First-principles data

Formula & Symmetry & Theory & Computed VBM–CBM gap [eV] & experimental value \\
\hline
delafossite AgAlO$_{2}$ & #166 & mTASK & 2.27 & optical gap = 3.6 eV (powder, diffuse reflectance) \\